Hf2TaC3 [Immm] / PET-OMAD-S (machine-learned potential) / cell volume per atom 11.7 Å³/atom
SnGe [I212121], (001)-plane biaxial strain: -0.8% / PET-OMat-S (machine-learned potential) / cell volume per atom 29.7 Å³/atom
Fe [I4/mmm] / EAM (force field) (remark: doubtful) / cell volume per atom 11.9 Å³/atom; vs experiment: Fe (Im-3m): volume = 11.77 Å³/atom (300 K, diffraction)
Hf2Rh3Zn3 [P4mm] / PBE / cell volume per atom 16.0 Å³/atom
rock-salt NaF [Fm-3m], -0.75% biaxial strain in the (111) plane / PET-OMat-S (machine-learned potential) / cell volume per atom 12.8 Å³/atom; vs experiment: unstrained NaF (Fm-3m): volume = 12.49 Å³/atom (341 K, diffraction)
half-Heusler YPdBi, uniaxial strain ∥ [110]: +2% / PET-MAD-S 1.6 (machine-learned potential) / cell volume per atom 25.1 Å³/atom
CuInSSe [R3m], uniaxial strain ∥ [11-20]: -1% / PET-MAD-S 1.6 (machine-learned potential) / cell volume per atom 22.6 Å³/atom
Li13Al5 [P-3m1] / PBEsol / cell volume per atom 16.4 Å³/atom
Cu2InGaO4 [P2/m] / PBEsol / cell volume per atom 12.3 Å³/atom
Al3NPSb [Cm], uniaxial strain ∥ [100]: +1.5% / PET-MAD-S 1.6 (machine-learned potential) / cell volume per atom 18.6 Å³/atom
Pd2AgSn2 [P3m1] / PBE / cell volume per atom 20.4 Å³/atom
Cu2SnS3 [Cc], +1.6% biaxial strain in the (100) plane / PBE+D3 / cell volume per atom 20.6 Å³/atom; vs experiment: unstrained Cu2SnS3 (Cc): volume = 20.06 Å³/atom (293 K, diffraction)
Ga2B3P5 [Imm2], -2.4% uniaxial strain along [001] / PBEsol / cell volume per atom 14.4 Å³/atom
fcc Sn / r2SCAN / cell volume per atom 27.3 Å³/atom; vs experiment: Sn (I41/amd): volume = 27.06 Å³/atom (298 K, diffraction)
PtCu2Al [P2/m] / PBE / cell volume per atom 13.6 Å³/atom
W2Mo3N5 [P-6m2], +2.4% uniaxial strain along [0001] / MACE-MPA-0 (machine-learned potential) / cell volume per atom 10.0 Å³/atom
Ni [I4/mmm], 2 GPa / EAM (force field) / cell volume per atom 10.7 Å³/atom; vs experiment: Ni (Fm-3m) at ambient pressure: volume = 10.94 Å³/atom (diffraction)
HfZrO4 [P-4m2], uniaxial strain ∥ [110]: -1.6% / MACE-MPA-0 (machine-learned potential) / cell volume per atom 11.4 Å³/atom
Ce4AuPdCu2 [Pmmm] / PBE / cell volume per atom 21.6 Å³/atom
Ta2AsP [Imm2], -1% biaxial strain in the (001) plane / MACE-MPA-0 (machine-learned potential) / cell volume per atom 16.3 Å³/atom
TaHf2S4Se2 [P-3m1] / PBE+D3(BJ) / cell volume per atom 21.4 Å³/atom
Al5AsSb4 [R3m] / PBEsol / cell volume per atom 28.0 Å³/atom
CdZn3Se4 [P3m1] / MACE-MPA-0 (machine-learned potential) / cell volume per atom 25.3 Å³/atom
LaPt5 [P6/mmm], (0001)-plane biaxial strain: -1.5% / PBEsol / cell volume per atom 17.9 Å³/atom; vs experiment: unstrained LaPt5 (P6/mmm): volume = 18.42 Å³/atom (diffraction)
ZrMoSi [P-62m] / r2SCAN / cell volume per atom 16.8 Å³/atom
PtNi3Al4 [P4/mmm], -1.5% uniaxial strain along [110] / PBEsol / cell volume per atom 12.3 Å³/atom
α-Al / PBE+D3(BJ) / cell volume per atom 15.8 Å³/atom; vs experiment: volume = 16.60 Å³/atom (diffraction)
beta-Ti / WC / cell volume per atom 16.6 Å³/atom; vs experiment: volume = 17.68 Å³/atom (298 K, diffraction)
W3MoSe5Te3 [Pm] / PBE+D3(BJ) / cell volume per atom 21.4 Å³/atom
K2PdCl4 [P4/mmm], -0.75% biaxial strain in the (001) plane / SCAN / cell volume per atom 28.4 Å³/atom; vs experiment: unstrained K2PdCl4 (P4/mmm): volume = 28.77 Å³/atom (diffraction)
Cd2ZnS3 [P3m1] / PBEsol / cell volume per atom 22.9 Å³/atom
MgCd [Pm-3m] / PET-OMat-S (machine-learned potential) / cell volume per atom 21.7 Å³/atom; vs experiment: MgCd (Pmma): volume = 21.31 Å³/atom (diffraction)